DFT results

At the HSE06 hybrid DFT level, AgBAs2S5 in P2, monoclinic shows a theoretical E_g of 2.00 eV. At the r2SCAN meta-GGA level, K2PdAs2 in Cmcm, orthorhombic shows a theoretical E_g of 0.92 eV. According to DD-RSH-CAM with spin-orbit coupling, Hg3Te2I2 in I213, cubic has a theoretical E_g of 2.65 eV. In the lab, Hg3Te2I2 (monoclinic, C2/c) shows a band gap of 2.1 eV. According to HSE06 hybrid DFT, NaLi2P in P63/mmc, hexagonal has a theoretical E_g of 1.95 eV. According to r2SCAN meta-GGA, ThPtP in P-6m2, hexagonal has a theoretical E_g of 0.00 eV. According to r2SCAN meta-GGA, BaLa2O4 in P63/mmc, hexagonal has a theoretical E_g of 3.71 eV. According to r2SCAN+rVV10, RbAuCl2 in I4/mcm, tetragonal has a theoretical E_g of 3.13 eV. According to DD-RSH-CAM with spin-orbit coupling, LiAcTeF2 in R-3m, rhombohedral has a theoretical E_g of 4.29 eV. At the r2SCAN+rVV10 level, K2PbF6 in P21/c shows a theoretical E_g of 4.32 eV. According to HSE06 hybrid DFT, SrEr2O4 in Pnma, orthorhombic (remark: 4f levels left out) has a theoretical E_g of 5.35 eV. According to r2SCAN meta-GGA, potassium cyanide in Cmc21, orthorhombic has a theoretical E_g of 0.00 eV. According to r2SCAN+rVV10, eta-manganese(II) nitride has a theoretical E_g of 0.00 eV. According to HSE06 hybrid DFT, TlCuTiTe3 in P21/m, monoclinic has a theoretical E_g of 0.45 eV. At the HSE06 hybrid DFT level, Cs2In2ClF5 in I4mm, tetragonal shows a theoretical E_g of 3.97 eV. At the r2SCAN meta-GGA level, USi in Imma (no spin) shows a theoretical E_g of 0.00 eV. According to HSE06 hybrid DFT, NaSrP in P-62m, hexagonal has a theoretical E_g of 2.00 eV. According to HSE06 hybrid DFT, ZnGeTe2 in Pnma has a theoretical E_g of 1.65 eV. According to HSE06 hybrid DFT, PbVO3 in P4mm, tetragonal has a theoretical E_g of 3.14 eV. At the HSE06 hybrid DFT level, Au3IrI6 in R-3, rhombohedral shows a theoretical E_g of 2.26 eV. At the DFT (PBE) level, BaAsCl in Pnma, orthorhombic shows a theoretical E_g of 0.17 eV. At the r2SCAN+rVV10 level, PdSeS in P21/c shows a theoretical E_g of 0.10 eV. In experiments on PdSeS (alloy, Pbca), the band gap is 0.65 eV. According to r2SCAN meta-GGA, NiPdAl3 in P3m1, trigonal has a theoretical E_g of 0.00 eV. At the HSE06 hybrid DFT level, BaAg2SnS4 in I222 shows a theoretical E_g of 1.32 eV. Measurements on it find a band gap of 1.77 eV (powder, UV-Vis-NIR diffuse reflectance). At the r2SCAN meta-GGA level, La2Ir7 in R-3m, rhombohedral shows a theoretical E_g of 0.00 eV. According to LAK, Sr2MgP2 in Ibam, orthorhombic has a theoretical E_g of 1.86 eV. At the HSEsol level, Li2BaAs2 in P4/mmm shows a theoretical E_g of 0.00 eV. At the DFT (PBE) level, CrMnPt6 in Fm-3m, cubic shows a theoretical E_g of 0.00 eV. At the r2SCAN meta-GGA level, Fe3Al2Cr3O12 in R3, rhombohedral shows a theoretical E_g of 0.70 eV. According to HSE06 hybrid DFT, NaAlS2 in I-42d, tetragonal has a theoretical E_g of 4.78 eV. According to r2SCAN+D4, bismuth oxysulfide in R-3, rhombohedral has a theoretical E_g of 2.07 eV. At the HSE06 hybrid DFT level, CuAu2TaSe4 in P-42m, tetragonal shows a theoretical E_g of 1.47 eV. At the r2SCAN+U level, Ti8O11 in P1, triclinic shows a theoretical E_g of 0.86 eV.